## ilmenite-type NaMnCl3
r²SCAN+U shifted to the HSE06 gap results
refractive index at long wavelengths: 1.70
electronic permittivity: 2.89
refractive index at 589 nm: 1.72
birefringence at long wavelengths: 0.010
birefringence at 589 nm: 0.011
Abbe number: 44

## monoclinic SrF3 (space group P2_1/m)
r²SCAN shifted to the HSE06 gap results
refractive index at long wavelengths: 1.68
electronic permittivity: 2.83
refractive index at 589 nm: 1.75
birefringence at long wavelengths: 0.623
birefringence at 589 nm: 0.767
onset of direct absorption at 1 per μm: 3.97 eV

## monoclinic Tl3DySc2S6 (space group C2/m)
r²SCAN shifted to the HSE06 gap results
refractive index at long wavelengths: 2.70
electronic permittivity: 7.28
refractive index at 589 nm: 2.94
birefringence at long wavelengths: 0.111
birefringence at 589 nm: 0.154
onset of direct absorption at 1 per μm: 2.78 eV

## zinc-blende InP (space group F-43m)
r²SCAN+rVV10 shifted to the HSE06 gap results
refractive index at long wavelengths: 3.02
electronic permittivity: 9.13
refractive index at 589 nm: 3.40
onset of direct absorption at 1 per μm: 1.46 eV
calculated onset above band gap: 0.04 eV
onset of direct absorption at 10 per μm: 2.71 eV
observed: refractive index 3.1, electronic permittivity 9.52 (300 K)

## orthorhombic PbCdZnO4 (space group Imma)
r²SCAN shifted to the HSE06 gap results
refractive index at long wavelengths: 2.22
electronic permittivity: 4.92
refractive index at 589 nm: 2.48
birefringence at long wavelengths: 0.072
birefringence at 589 nm: 0.180
onset of direct absorption at 1 per μm: 2.02 eV

## monoclinic C4H10ClNO3 (space group P2_1)
r²SCAN+rVV10 shifted to the HSE06 gap results
refractive index at long wavelengths: 1.53
electronic permittivity: 2.34
refractive index at 589 nm: 1.54
birefringence at long wavelengths: 0.054
birefringence at 589 nm: 0.057
Abbe number: 64

## monoclinic Ga2SeS2 (space group Cc)
r²SCAN shifted to the HSE06 gap results
refractive index at long wavelengths: 2.44
electronic permittivity: 5.97
refractive index at 589 nm: 2.61
birefringence at long wavelengths: 0.073
birefringence at 589 nm: 0.082
onset of direct absorption at 1 per μm: 2.35 eV

## monoclinic BaFeO2Br (space group C2/m)
r²SCAN+U shifted to the HSE06 gap results
refractive index at long wavelengths: 1.90
electronic permittivity: 3.61
refractive index at 589 nm: 1.96
birefringence at long wavelengths: 0.112
birefringence at 589 nm: 0.138
Abbe number: 21

## triclinic Sr5Al10Si14O48 (space group P1)
r²SCAN shifted to the HSE06 gap results
refractive index at long wavelengths: 1.55
electronic permittivity: 2.40
refractive index at 589 nm: 1.56
birefringence at long wavelengths: 0.010
birefringence at 589 nm: 0.010
Abbe number: 75

## monoclinic Ca2B2O5 (space group P2_1/c)
r²SCAN shifted to the HSE06 gap results
refractive index at long wavelengths: 1.65
electronic permittivity: 2.73
refractive index at 589 nm: 1.67
birefringence at long wavelengths: 0.079
birefringence at 589 nm: 0.082
Abbe number: 66

## C30H30N4O8 (space group P-1)
r²SCAN+rVV10 shifted to the HSE06 gap results
refractive index at long wavelengths: 1.82
electronic permittivity: 3.30
refractive index at 589 nm: 1.90
birefringence at long wavelengths: 0.479
birefringence at 589 nm: 0.574
onset of direct absorption at 1 per μm: 2.50 eV

## LaZnB5O10 (space group P21/c)
r²SCAN shifted to the HSE06 gap results
refractive index at long wavelengths: 1.74
electronic permittivity: 3.02
refractive index at 589 nm: 1.75
birefringence at long wavelengths: 0.034
birefringence at 589 nm: 0.036
Abbe number: 77